{"compound": "matlockite-type neodymium oxychloride", "method": "PBE0", "remark": "4f levels left out", "theoretical VBM–CBM gap [eV]": 6.9, "observed": "NdOCl (P4/nmm): band gap 4.57 eV (nanostructure)"}
{"compound": "Tb3Ge2ReO12", "space_group": "I41/a", "system": "no spin", "method": "r2SCAN", "E_f [eV per atom]": -2.7}
{"compound": "Cu₂OTi₃", "space_group": "P4₁32", "method": "r2SCAN, from the optical spectrum", "Drude plasma energy ħω_p [eV]": 1.09}
{"compound": "B₃BiC₃Lu₂Pt", "space_group": "R3", "system": "(01-18) face", "method": "r2SCAN", "specific surface energy [J/m^2]": 1.5}
{"compound": "Au₃Ge₂Sc₃Sn", "space_group": "P3m1", "system": "(11-20) face", "method": "r2SCAN", "specific surface energy [J/m^2]": 1.5}
{"compound": "Sc2GaN3", "space_group": "Cmc21", "method": "r2SCAN", "magnetic moment per atom [μ_B/atom]": 0.0}
{"compound": "MgGaGeAs3", "space_group": "Cc", "method": "HSE06", "theoretical minimum vertical gap between the valence and conduction bands [eV]": 1.67}
{"compound": "Ca₆NOPb₂", "space_group": "Fm-3m", "method": "revTPSS", "volume per atom [Å3/atom]": 23}
{"compound": "Hf2TiN", "space_group": "Immm", "method": "r2SCAN", "magnetic moment per atom [μ_B/atom]": 0.0}
{"compound": "BeN₂W", "space_group": "P6₃mc", "system": "(20-21) face", "method": "r2SCAN", "remark": "may be polar", "specific surface energy [J/m^2]": 2.6}
{"compound": "LiIn3AlSnSb3", "space_group": "Cm", "method": "r2SCAN", "volume per atom [Å3/atom]": 31}
{"compound": "dolomite calcium magnesium carbonate", "system": "(10-14) face", "method": "r2SCAN", "IP [eV]": 6.6}
{"compound": "CdGeK₂Te₆Zn₂", "space_group": "C2/c", "system": "(110) face", "method": "r2SCAN", "specific surface energy [J/m^2]": 0.3}
{"compound": "BaNbSe₄Ta", "space_group": "Pbcm", "system": "temperature: 300", "method": "Boltzmann equation in r2SCAN", "mean κ_lat at T = 300 K obtained by solving the phonon Boltzmann equation with r2SCAN force constants [W/m·K]": 3.67, "lattice thermal conductivity along the least conductive direction at 300 K (BTE, r2SCAN) [W/m·K]": 1.90, "max/min LTC anisotropy at 300 K (DFT-r2SCAN + BTE)": 2.52, "mean fractional phonon linewidth at T = 300 K from r²SCAN Boltzmann transport calculations [%]": 0.81, "relative coherence contribution to the lattice thermal conductivity at 300 K (BTE, r2SCAN) [%]": 2.11}
{"compound": "Hg₂MoSe₈W₃", "space_group": "P-3m1", "system": "temperature: 300", "method": "r2SCAN+rVV10", "lattice thermal conductivity along the most conductive direction at 300 K (BTE, r2SCAN) [W/m·K]": 11.25, "directionally averaged lattice thermal conductivity κl at 300 K for a monoisotopic composition (Peierls–Boltzmann equation, r2SCAN) [W/m·K]": 8.13, "r2SCAN BTE 4ph share of heat-carrying phonon scattering at T = 300 K [%]": 9.0, "mean free path above which phonons carry half of the heat at 300 K (Boltzmann transport, r²SCAN) [nm]": 50.2, "phononic thermal conductivity κph parallel to the crystallographic a axis at 300 K from the BTE at the r2SCAN level [W/m·K]": 11.25, "component of the lattice thermal conductivity tensor along b at 300 K (DFT-r2SCAN, BTE) [W/m·K]": 11.25}
{"compound": "Sr4Mn3O10", "space_group": "Cmce", "method": "r2SCAN+U", "volume per atom [Å3/atom]": 13, "observed": "volume 12.58 Å³/atom (293 K, diffraction)"}
{"compound": "SiF2", "space_group": "Cmcm", "method": "r2SCAN with independent particles and HSE06's gap, at long wavelengths", "IPA birefringence Δn(0) in the static limit": 0.534, "n(0) (IPA)": 1.62}
{"compound": "C₂Li₂Pt", "space_group": "P-3m1", "method": "HSE06", "theoretical minimum vertical gap between the valence and conduction bands [eV]": 0.69, "ρ [g/cm³]": 5.77}
{"compound": "O₁₂Y₄Zr₃", "space_group": "P-1", "method": "r2SCAN", "incompressibility [GPa]": 169}
{"compound": "BeInAsTe", "space_group": "R3m", "system": "temperature: 300", "method": "r2SCAN+rVV10", "lattice thermal conductivity along the most conductive direction at 300 K (BTE, r2SCAN) [W/m·K]": 15.93, "directionally averaged lattice thermal conductivity κl at 300 K for a monoisotopic composition (Peierls–Boltzmann equation, r2SCAN) [W/m·K]": 14.27, "r2SCAN BTE 4ph share of heat-carrying phonon scattering at T = 300 K [%]": 15.8, "mean free path above which phonons carry half of the heat at 300 K (Boltzmann transport, r²SCAN) [nm]": 105.4, "phononic thermal conductivity κph parallel to the crystallographic a axis at 300 K from the BTE at the r2SCAN level [W/m·K]": 15.93, "component of the lattice thermal conductivity tensor along b at 300 K (DFT-r2SCAN, BTE) [W/m·K]": 15.93}
{"compound": "CeThON2", "space_group": "P3m1", "method": "HSE06", "theoretical minimum vertical gap between the valence and conduction bands [eV]": 2.41}
{"compound": "Be3AlPSe3", "space_group": "Pmn21", "method": "HSE06", "theoretical minimum vertical gap between the valence and conduction bands [eV]": 2.55, "theoretical band gap in the presence of spin-orbit coupling [eV]": 2.54, "ρ [g/cm³]": 3.72, "signed distance to the hull of all other phases (positive above) [meV atom⁻¹]": 23}
{"compound": "Bi7Ga2O11", "space_group": "Cc", "method": "r2SCAN, for the best-conducting or the mean polarisation", "lowest plasmon energy (best-conducting or mean polarization) [eV]": 0.90}
{"compound": "Co₂HfRuSb₄SrTaV", "space_group": "R3m", "system": "temperature: 300", "method": "r2SCAN", "c-axis lattice thermal conductivity at 300 K from the Boltzmann transport equation with r2SCAN [W/m·K]": 3.54}